When NbRh (P4/mmm) is measured, the volume is 15.38 Å³/atom (diffraction). DFT (r2SCAN) predicts that NbRh (Pmma) has a volume of 15.6 Å³ per atom.
PET-OMat-S (machine-learned potential) gives W₇Ni (Im3̄m) (remark: without LO-TO splitting) a highest zone-center phonon of 218 cm⁻¹.